| Crystal | Space group | Method | Result | measured |
|---|---|---|---|---|
| Ti10Ga3Sb3 | P-62m | PBEsol+DMFT at 600 K with a fixed double counting, paramagnetic | paramagnet's gap by DMFT 0.0 eV; mass enhancement by DMFT 1.29; electronic heat capacity coefficient γ by DMFT, per formula unit 38.2 mJ/(mol K²); largest instantaneous local moment along one axis by DMFT 1.68 μB; paramagnet's largest lasting local moment along one axis by DMFT 0.23 μB | - |
| Ge2Te3 | P-31m, no. 162 | hybrid DFT (HSE06) | computed band gap 0.00 eV | - |
| Pt3Zr5 | P63/mcm, no. 193 | DFT (r2SCAN) | density 10.87 g/cm³; energy above competing phases 17 meV/atom; cohesive energy 6.58 eV/atom; states at Fermi level 0.97 per eV per atom | - |
| RuGd3O7 | Cmc21, no. 36 | DFT (r2SCAN) | energy of formation -2.96 eV per atom | - |
| Ir3Ge (112) surface | I4/mcm, no. 140 | DFT (r2SCAN) | surface energy 2.44 J/m² | - |
| D03 triiron aluminide | - | derived from the RPA on the volume (on r2SCAN's orbitals) | density by the RPA 6.47 g/cm³ | density 6.72 g/cm³ |
| α-CrSr2O4 | I4/mmm, no. 139 | r2SCAN+Gutzwiller | mass enhancement by the Gutzwiller approximation 1.21 | - |
| Sr3As14 | P21/c, no. 14 | DFT (r2SCAN) | energy of formation -0.50 eV per atom | - |
| BaGeSe3 | Cmce, no. 64 | r2SCAN+rVV10 | shear modulus 19 GPa; Young's modulus 47 GPa | - |
| Th2SbN2 | I4/mmm, no. 139 | DFT (r2SCAN) | volume 22.8 Å³ per atom | volume 22.25 Å³/atom (diffraction) |
| Zr3ON | R-3 | DFT (r2SCAN) | energy of formation -1.95 eV per atom | - |
| BiRbS2 | R-3m, no. 166 | derived from the RPA on the volume (on r2SCAN's orbitals) | density by the RPA 5.30 g/cm³ | - |
| GaFe3Si2 | P212121, no. 19 | r2SCAN+rVV10 | largest atomic moment 1.78 μB; magnetisation 0.74 T; size of the spin polarisation at Fermi level 61 %; lead of parallel spins over the best other order 38 meV per magnetic atom | - |
| rock-salt yttrium monoantimonide | - | DFT (r2SCAN) | density 5.85 g/cm³; energy above competing phases -309 meV/atom; states at Fermi level 0.11 per eV per atom | density 5.97 g/cm³ (298 K) |
| GaFe (11-20) surface | R-3m, no. 166 | DFT (r2SCAN) | work function 4.61 eV | - |
| In3Se2S2 | C2/m | DFT (r2SCAN) | energy of formation -0.67 eV per atom | - |